triclinic Zn4InP5 in P-1, #2 was studied in r2SCAN+rVV10, where its computed E_gap equals 0.15 eV.

Within r2SCAN, monoclinic Zn2GeN2 in Pc, #7 is found to have a computed E_gap of 0.00 eV.

Within r2SCAN, orthorhombic CaSn(CO3)2 in P2_12_12, #18 is found to have a ρ of 3.07 g/cm3, a signed distance to the hull of all other phases (positive above) of 110 meV atom⁻¹ and a cohesive energy E_c of 5.63 eV per atom.

P2ON2F2 in Fdd2 was studied in HSE06, where its computed min. direct gap equals 6.73 eV.

Within r2SCAN+U+rVV10, triclinic CoSbF6 in P-1, #2 is found to have a ρ of 4.66 g/cm3 and a signed distance to the hull of all other phases (positive above) of 34 meV atom⁻¹.

Within PBEsol, hexagonal TiMoC2 in P6_3/mmc, #194 is found to have a computed E_gap of 0.00 eV.

When W2B (I4/mcm) is measured, the density is 17.09 g/cm³. Within r2SCAN, orthorhombic W2B in Fddd, #70 is found to have a ρ of 17.08 g/cm3, a signed distance to the hull of all other phases (positive above) of 11 meV atom⁻¹, a cohesive energy E_c of 7.63 eV per atom and a N(E_F) of 0.48 per eV per atom.

Within r2SCAN, orthorhombic SrTcO3 in Cmc2_1, #36 is found to have a computed E_gap of 1.43 eV.

orthorhombic YIn3O3 in Cmc2_1, #36 was studied in r2SCAN, where its average volume per atom equals 18.5 A^3/atom.

Within HSE06, tetragonal Fe2SiO5 in I4_1/amd, #141 is found to have a computed E_gap of 2.55 eV.

Within r2SCANh, Na2UO4 in Pbam is found to have a net spin moment of 0.00 μB/atom.

rhombohedral Mg2OF2 in R-3m, #166 was studied in r2SCAN+rVV10, where its formation energy per atom equals -3.44 eV per atom.

Within r2SCAN, monoclinic Cu3Ti2TaO8 in C2, #5 is found to have an elastic shear modulus of 34 GPa and an E of 92 GPa.

hexagonal Ca2SnPF3 in P6_3mc, #186 was studied in r2SCAN, where its formation energy per atom equals -2.92 eV per atom.

Measurements on CaV2O6 (C2/m) find a bulk modulus of 49.1 GPa (powder, high-pressure synchrotron X-ray diffraction). CaV2O6 in Pbcn was studied in r2SCAN+rVV10, where its bulk elastic modulus equals 118 GPa.

When AlN (P63mc) is measured, the shear modulus is 126 GPa (ceramic, hot-pressed). When AlN (hexagonal, P63mc) is measured, the Young's modulus is 310 GPa. cubic AlN in Fm-3m, #225 was studied in r2SCAN, where its elastic shear modulus equals 240 GPa and its E equals 558 GPa.